We ran r2SCAN on MgAl4SiAs6 in I-42d and found that its formation energy is -0.54 eV atom⁻¹.
We ran PBEsol on Ti2AgC in P-3m1 and found that its shear modulus G is 77 GPa and its Young's modulus E is 194 GPa.
We ran the study of a defect (r²SCAN+rVV10, against HSE06's band edges) on interstitial H in Ag2WTe4 in I-42m and found that its E_form (mid-gap Fermi level, growth conditions favoring the defect) is 1.62 eV.
We ran r2SCAN on MgB2C2 in Pnnm and found that its calculated density is 2.53 g cm⁻³, its signed distance to the hull of all other phases (positive above) is -113 meV atom⁻¹ and its energy of cohesion is 6.09 eV atom⁻¹.
When Cu3Ge (tricopper germanide) in P63/mmc is calculated with r2SCAN, the calculated density is 8.83 g cm⁻³, the signed distance to the hull of all other phases (positive above) is 19 meV atom⁻¹, the energy of cohesion is 3.87 eV atom⁻¹ and the N(E_F) is 0.25 per eV per atom.
We ran HSE06 on Cs2Pt(CN)4 in I4/mcm and found that its theoretical smallest direct gap is 1.50 eV and its theoretical band gap including spin-orbit coupling is 1.37 eV.
We ran r2SCAN on MnFe3Al in P21/c and found that its shear modulus G is 69 GPa and its Young's modulus E is 174 GPa.
We ran r2SCAN on TlBiS2 (thallium bismuth disulfide) in R-3m and found that its average volume per atom is 27.3 Å^3/atom. When it is measured, the volume is 26.59 Å³/atom (295 K, diffraction).
We ran a learned potential, on slabs that it relaxed and DFT didn't on Er3Zn4Si4 in P-3m1 and found that its weighted surface energy ⟨γ⟩ from the Wulff construction (slabs optimised with an ML potential, not with DFT) is 1.17 J/m2, its surface area share of the dominant form in the equilibrium morphology (slabs relaxed by ML potential, not DFT) is 34 %, its Wulff shape flatness (MLIP-relaxed slabs, no DFT relaxation) is 1.58, its elongation of the equilibrium crystal shape from slabs relaxed with a machine-learned potential rather than DFT is 1 and its sphericity Ψ of the Wulff construction from slabs optimized with a machine-learned interatomic potential and not with DFT is 0.90.
When the (130) surface of BiSeS in Cmc21 is calculated with r²SCAN+rVV10, the surface energy per unit area is 0.46 J/m2.
When Y9Zr10N20 in R-3m is calculated with r2SCAN, the calculated density is 6.43 g cm⁻³, the signed distance to the hull of all other phases (positive above) is 40 meV atom⁻¹, the energy of cohesion is 6.78 eV atom⁻¹ and the N(E_F) is 0.19 per eV per atom.
When the BaSrLaInO5(100) surface in Pnma is calculated with r2SCAN, the surface energy per unit area is 0.87 J/m2.
We ran r2SCAN on TaCoGe in F-43m and found that its calculated density is 11.45 g cm⁻³, its signed distance to the hull of all other phases (positive above) is -206 meV atom⁻¹ and its energy of cohesion is 5.96 eV atom⁻¹.
When Tb2MoSi2 in C2/m is calculated with r2SCAN, the calculated density is 7.57 g cm⁻³, the signed distance to the hull of all other phases (positive above) is 52 meV atom⁻¹ and the N(E_F) is 0.37 per eV per atom.
When the (101) surface plane of NaBiS2 (sodium bismuth disulfide) in Fdd2 is calculated with r2SCAN, the surface energy per unit area is 0.33 J/m2.
We ran r2SCAN on Fe2Ti3O9 in C2/c and found that its average volume per atom is 10.3 Å^3/atom.
We ran r2SCAN on Fe3Si (triiron silicide) in Pm-3n and found that its B_0 is 178 GPa.
We ran r²SCAN+U on Cu3CdO4 in Pm-3n and found that its maximum atomic magnetic moment μ_max is 0.60 Bohr magnetons, its μ_0M is 0.00 T and its ferromagnetic stabilization energy relative to the lowest competing magnetic order is -70 meV per magnetic atom.
We ran r²SCAN+rVV10 on W3TeS5 in Pm and found that its calculated density is 7.86 g cm⁻³, its signed distance to the hull of all other phases (positive above) is 20 meV atom⁻¹ and its energy of cohesion is 5.53 eV atom⁻¹.
We ran r2SCAN on the MgTi2O3(01-18) surface in R-3m and found that its surface energy per unit area is 1.65 J/m2.
We ran r²SCAN+U on NaCa3Mn8O16 in Pm and found that its theoretical smallest direct gap is 0.81 eV.
When the Cu3Ta7O19(0001) surface in P63/m is calculated with r2SCAN, the surface energy per unit area is 1.51 J/m2.
We ran r2SCAN on RbSr2GdSn12O16 in P3 and found that its theoretical band-gap energy is 2.12 eV.
We ran r2SCAN on GaNb7O12 in P1 and found that its shear modulus G is 93 GPa and its Young's modulus E is 245 GPa.